First-principles data

Calculations on ZnO [F-43m] (-3% biaxial strain in the (110) plane) with PBEsol yield a volume per atom of 11.5 Å^3/atom. When unstrained ZnO (P63mc) is measured, the volume is 11.80 Å³/atom (diffraction).
Calculations on NbMoSe2Te2 [P2/m] with SevenNet-l3i5 (machine-learned potential) yield a wavenumber of the lowest-lying optical phonon at the Brillouin zone centre (negative if imaginary) of -104.7 cm^-1.
Calculations on Zr4Mo5Fe3 [C2/m] (ε_[010] = -1%, uniaxial) with PBE yield a distance from Fe to its farthest first-shell neighbor of 2.642 Å and a mean lateral strain ε_lat of 0.354 %.
With vdW-DF-cx, we obtain for yttrium nickel borocarbide (YNi2B2C) [I4/mmm] (+2% (001) biaxial strain, out-of-plane dimension fixed) a theoretical VBM–CBM gap of 0.00 eV. Experimentally, unstrained YNi2B2C (I4/mmm) has a band gap of 0 eV (a metal, no gap).
Calculations on TiCo3 [I4/mmm] with PBEsol yield a c-axis Drude plasma frequency of 4.484 eV, a bulk resistivity × MFP, directional mean of 7.181 10⁻¹⁶ Ω m², a resistivity–mean free path product in the basal plane of 7.136 10⁻¹⁶ Ω m² and a ρ_0λ along c of 7.273 10⁻¹⁶ Ω m².
Calculations on chalcopyrite MgSiN2 [I-42d] (-1.2% biaxial strain in the (001) plane) with HSE06@PBE yield a theoretical minimum vertical band gap of 5.045 eV. Experimentally, MgSiN2 (Pna21) has a smallest direct gap of 6.35 eV (film, optical transmittance).
Calculations on CdZnO2 [P3m1] with LDA yield a stiffness matrix element C44 of 17.96 GPa, a ν_H of 0.411, a speed of sound (longitudinal, polycrystalline) of 5.010 km/s, a polycrystalline transverse sound velocity of 1.951 km/s and a Debye temperature Θ_D from the average sound velocity of 277.0 K.
With PBEsol, we obtain for GaAlO3 [R3c] (ε_[0001] = +0.8%, uniaxial) a m_e* of 0.33 m0.
Calculations on zincblende cadmium(II) telluride [F-43m] (ε_[111] = -0.5%, uniaxial) with PBE yield a strain energy of 0.129 meV atom⁻¹ and an applied uniaxial stress (σ > 0 for tension) of -0.224 GPa.
Calculations on ordered Ti0.5Zr0.5O2 [Pmmn] with GW (G0W0 from PBEsol) yield a theoretical minimum vertical band gap of 3.843 eV. As measured, Ti0.5Zr0.5O2 (alloy, Pbcn) has a band gap of 3.65 eV (diffuse reflectance at room temperature).
Calculations on BT2 (BaTi2O5) [C2] (biaxial ε_∥ = -1.2%, (100) plane) with PBE0 yield a theoretical VBM–CBM gap of 4.28 eV. In experiments on BaTi2O5 (C2), the optical gap is 3.4 eV (roughly, at an unstated temperature, from the optical absorption edge, on a single crystal).
With LDA, we obtain for Nb2IrCo5 [Amm2] an enthalpy of formation of -0.30 eV atom⁻¹.
Calculations on ordered Mg0.5Cd0.5SnO3 [R3] with PBEsol+D3(BJ) (remark: doubtful: it includes the strain energy of another functional's geometry) yield an enthalpy of formation of -1.90 eV atom⁻¹.
Calculations on Ti4FeIr2Ni [R-3m] with RPBE yield a total magnetic moment per atom of 0.05 μ_B/atom.
With TPSS, we obtain for MnPd [P-6m2] (remark: not the ground state; doubtful: it includes the strain energy of another functional's geometry) an energy per atom referenced to the CsCl-type structure of 196.3 meV atom⁻¹.
With HSE06, we obtain for a 2D sheet of molybdenum(IV) telluride (MoTe2) an electron affinity χ of 3.67 eV.
With EAM (force field), we obtain for Fe4Co3Pt [P4/mmm] (remark: doubtful: it relaxed to a cell whose proportions differ from the given one's by over 8%) a volume per atom of 11.4 Å^3/atom.
Calculations on MoPt2Si3 [Pmc21] with r²SCAN yield an enthalpy of formation of -0.65 eV atom⁻¹.
Calculations on KTlTeCl6 [P4/nmm] with r²SCAN (remark: doubtful: it includes the strain energy of another functional's geometry) yield an energy relative to the F-43m ordering of 0.147 meV atom⁻¹.
Calculations on CsCu2Br3 [Cmcm] with WC (remark: without LO-TO splitting) yield a highest Γ-point phonon frequency of 201 cm^-1.
With HSE06, we obtain for ordered PbS0.5Se0.5 [P4/nmm] a theoretical minimum vertical band gap of 0.730 eV. Experiment gives PbS0.5Se0.5 (alloy, Fm-3m) a band gap of 0.33 eV (300 K).
Calculations on MgMnTe2 [P3m1] with rSCAN (remark: not the ground state) yield a total magnetic moment per atom of 1.25 μ_B/atom.
Calculations on KScHf2O6 [Amm2] (at 10 GPa) with PBE yield a theoretical minimum vertical band gap of 3.777 eV.
Calculations on Ba3ZrTi2O9 [P-3m1] with PBEsol yield a volume per atom of 13.2 Å^3/atom.
Calculations on ordered Sc0.5Ga0.5N [P3m1] (biaxial ε_∥ = +2%, (11-20) plane) with LAK yield a volume per atom of 13.7 Å^3/atom.
With rev-vdW-DF2, we obtain for Sn2SSe3 [P3m1] an enthalpy of formation of -0.33 eV atom⁻¹.
With LDA, we obtain for 4H-germanium (biaxial ε_∥ = +0.75%, (0001) plane) a strain energy of 1.341 meV atom⁻¹ and an average of the two in-plane principal stresses (tension taken as positive) of 1.253 GPa.
With r²SCAN, we obtain for Nb2Si [P-3m1] (remark: doubtful: it includes the strain energy of another functional's geometry) an enthalpy of formation of -0.09 eV atom⁻¹.
With LDA, we obtain for a 2D sheet of germanium(II) sulfide (GeS) (biaxial in-plane strain ε = +1.2%) an electron affinity χ of 3.83 eV.
Calculations on RhFeO3 [Pnma] with r²SCAN yield a total magnetic moment per atom of 0.00 μ_B/atom.
With PBE+D3(BJ), we obtain for a 2D sheet of zinc aluminum sulfide (ZnAl2S4) a DOS near E_F (about ±0.2 eV) of 0.175 states/eV per atom.
With PBEsol, we obtain for AlW [P3m1] an enthalpy of formation of 0.14 eV atom⁻¹.